Formula & Case & Method & Volume [Å³/atom] & experiment \\
\hline
α-AuO₂F₆ & pressure: 3 GPa & rev-vdW-DF2 & 11.8 & AuO2F6 (P-1) at ambient pressure: volume = 13.27 Å³/atom (diffraction) \\